Computed values

crystal & symmetry & case & measured & functional & theoretical VBM–CBM gap [eV] \\
\hline
n = 2 Ruddlesden–Popper Sr3Ti2O7 & - & - & band gap 3.2 eV (layered perovskite) & RS-DDH & 3.82 \\
trigonal Sc3C2 & P-3m1 & - & - & HISS & 0.00 \\
rhombohedral W3Mo3SnGe & R3 & - & - & DFT-HSE06 & 0.00 \\
orthorhombic K2PtS2 & Cmc21 & under 3 GPa pressure & - & DD-r²SCANH & 3.00 \\
AlInGaBAs4 & Pm & at 1.5 GPa & - & DD-r²SCANH & 0.97 \\
In2Te & R-3m & - & - & HISS+SOC & 0.00 \\
rhombohedral Ga3AlP3Sb & R3m & - & - & DFT-r2SCAN & 0.24 \\
tetragonal NbRh3Ga2 & P4/mmm & - & - & DFT-r2SCAN & 0.00 \\
P2S3 & Pnma & - & - & HSE12 & 1.60 \\
Li2InGaO4 & I-4 & at 12 GPa & - & GLLB-SC & 4.87 \\
wurtzite cadmium monosulfide & P63mc & -0.75% [1-100] uniaxial strain & unstrained CdS (P63mc): band gap 2.42 eV & mBJ & 2.67 \\
rhombohedral SrB2PtO6 & R-3 & under 4 GPa pressure & - & DFT-HSE06 & 4.11 \\
monoclinic Na2YBiTe3Se & Pm & +2% biaxial strain parallel to (010), zero out-of-plane strain & - & DFT-HSE06 & 2.13 \\
rhombohedral Mg3Sb2O8 & R-3m & - & - & DFT-HSE06 & 3.22 \\
Ga3AlP4 & P-4m2 & +1.5% biaxial strain in the (001) plane & - & DFT (LDA) & 1.25 \\
YAlWO6 & P312 & - & - & DFT-HSE06 & 4.54 \\